Calculated properties

1. Sn5Ge4Si (Imm2), at 4 GPa: vdW-DF-C09 average DOS within approximately ±0.2 eV of the Fermi level 0.066 states/eV per atom
2. chalcopyrite silver gallium selenide, uniaxially strained by +1.6% along [110]: DFT-r2SCAN average volume per atom 25.0 A^3/atom; vs measured: unstrained AgGaSe2 (I-42d): volume = 24.42 Å³/atom (diffraction)
3. Ba1 Ga3 Mg1 (I-4m2): WC average DOS within approximately ±0.2 eV of the Fermi level 0.364 states/eV per atom
4. Sb2 Sr1 Tl2 (R-3m): DFT-PBEsol average volume per atom 34.9 A^3/atom